Computed values

Formula, Symmetry, Case, Method, Remark, Result, observed
MoS2Te2V, "P-6m2, #187", -, r²SCAN+rVV10, -, net moment 0.17 μB/atom, -
Al2AsBi, "P3m1, #156", -, r2SCAN meta-GGA, without LO-TO splitting, top optical phonon 345 cm-1, -
LaTaO4 (lanthanum orthotantalate), "P-4m2, #115", -, CHGNet 0.3.0 (machine-learned potential), -, volume 12.7 Å³/atom, LaTaO4 (Cmc21): volume = 13.61 Å³/atom (diffraction)
GaO6Sc3, "R-3, #148", -, HSE06 hybrid DFT, -, calculated smallest direct gap 6.227 eV, -
Ga6N5P, "P31m, #157", under biaxial strain of +1% in the (0001) plane, DFT (PBEsol), doubtful, static permittivity 12.3, -
NbSTe, "P-6m2, #187", -, DFT-LDA, doubtful: it includes the strain energy of another functional's geometry, energy of formation -0.79 eV/atom, -
FeSe, P63mc, -, rev-vdW-DF2, -, density of states within about 0.2 eV of the Fermi level 0.791 states/eV per atom; mean Fermi velocity 2.651 10⁵ m/s; spin polarisation near the Fermi level -24.80 %; largest spin moment on one atom 1.301 μB; Drude plasma energy (mean over directions) 3.402 eV; Drude plasma energy (in the basal plane) 3.690 eV, "FeSe (P4/nmm): plasma energy = 1.36 eV (roughly, in the basal plane, from two Drude terms together, at 8 and 300 K, by infrared and optical reflectance, on a film), plasma energy = 1.36 eV (film, in the basal plane, 300 K, infrared conductivity)"
NbSi4Ti3, "Pmmm, #47", -, optB88-vdW, -, density of states within about 0.2 eV of the Fermi level 0.583 states/eV per atom, -